According to rev-vdW-DF2, hexagonal MoHfTe4 (space group P-6m2, no. 187) has a density ρ of 7.909 g/cm^3, a nearest-neighbor distance averaged over all atoms of 2.813 angstrom, a lattice parameter a of 3.690 angstrom, a unit-cell parameter c of 13.97 angstrom and an average distance from the Hf site to its 6 nearest neighbors of 2.864 angstrom.

According to HSE06@PBE, orthorhombic Mg4H7F (space group Amm2, no. 38) has a calculated electronic band gap of 5.13 eV.

At the DFT-PBEsol level, tetragonal Ca2ZnN2 (space group I4/mmm, no. 139) shows a calculated electronic band gap of 0.66 eV. In the lab, Ca2ZnN2 (I4/mmm) shows a band gap of 1.6 eV (crystalline Ca2ZnN2, powder).

At the Tersoff (force field) level, orthorhombic ordered Ge0.375Si0.625 (space group Amm2, no. 38) ((100)-plane biaxial strain: -1%) shows a lowest q = 0 optical phonon frequency ν_opt (minus sign if imaginary) of 123.0 cm^-1.

At the WC level, hexagonal carborundum (space group P63/mmc, no. 194) shows a ΔE_f of 0.48 eV atom⁻¹. As measured, SiC (cubic, beta, F-43m) has a formation enthalpy of -65.3 kJ/mol (298.15 K).

According to SevenNet-l3i5 (machine-learned potential), hexagonal AgCdN (space group P-6m2, no. 187) has a cell volume per atom of 18.7 A^3/atom.

At the LAK level, tetragonal ordered Sc0.5In0.5N (space group P4/mmm, no. 123) (remark: doubtful) shows a harmonic mean of the directional hole effective masses of 0.548 m_e.

At the PET-OMat-S (machine-learned potential) level, tetragonal ordered Ga0.8Al0.2P0.4As0.6 (space group I-4m2, no. 119) shows a cell volume per atom of 22.5 A^3/atom.

At the DFT-PBEsol level, rhombohedral ordered Ge0.5Si5.5C (space group R3m, no. 160) ((0001)-plane biaxial strain: -1.2%) shows a calculated electronic band gap of 0.00 eV.

According to DFT-PBEsol, monoclinic Ge2Sb2SeTe4 (space group Cm, no. 8) ((001)-plane biaxial strain: -0.8%) has a total energy per atom referenced to zero strain of 1.389 meV/atom and a mean in-plane stress σ_∥ (positive = tensile) of -0.888 GPa.

At the DFT-PBEsol level, tetragonal ordered SrHf0.5Ti0.5O3 (space group I4/m, no. 87) ((110)-plane biaxial strain: +2%) shows a cell volume per atom of 13.0 A^3/atom.

At the PBE+D3(BJ) level, ZrS2 (space group P-3m1) (at 3 GPa) shows a compression modulus of 61 GPa. In experiments on ZrS2 (P-3m1), the bulk modulus is 32.7 GPa (powder, synchrotron XRD without pressure medium).

According to DFT-PBE, PbTiO3 (space group Pm-3m) (at 20 GPa) has a Voigt–Reuss–Hill shear modulus of 120.2 GPa, an isotropic Young's modulus in the Voigt–Reuss–Hill (VRH) scheme of 312.0 GPa, an elastic stiffness constant C11 of 431.8 GPa, an elastic stiffness constant C12 of 170.7 GPa and an elastic stiffness constant C44 of 113.7 GPa. Experiment gives PbTiO3 (P4mm) at ambient pressure a Young's modulus of 81 GPa (298 K). Experiment gives PbTiO3 (cubic paraelectric, Pm-3m) at ambient pressure a C11 of 234 GPa (783 K) and a C44 of 62 GPa (783 K).

At the DFT (r2SCAN) level, orthorhombic Ta2VTiSi4 (space group Pmm2, no. 25) shows a density ρ of 7.986 g/cm^3, a nearest-neighbor distance averaged over all atoms of 2.583 angstrom, a lattice parameter a of 3.031 angstrom, a lattice parameter b of 8.037 angstrom, a unit-cell parameter c of 4.891 angstrom and an average distance from the V site to its 6 nearest neighbors of 2.550 angstrom.

According to DFT-PBEsol, orthorhombic ditantalum pentoxide (space group Pmmn, no. 59) has a density ρ of 7.606 g/cm^3, a lattice parameter a of 3.838 angstrom, a lattice parameter b of 12.99 angstrom and a unit-cell parameter c of 3.869 angstrom. Measurements on Ta2O5 (rhombic) find a density of 8.2 g/cm³.

At the PET-OMat-S (machine-learned potential) level, Cd6SSe2Te3 (space group C2/m) shows a Voigt–Reuss–Hill shear modulus of 22.61 GPa and an isotropic Young's modulus in the Voigt–Reuss–Hill (VRH) scheme of 59.24 GPa.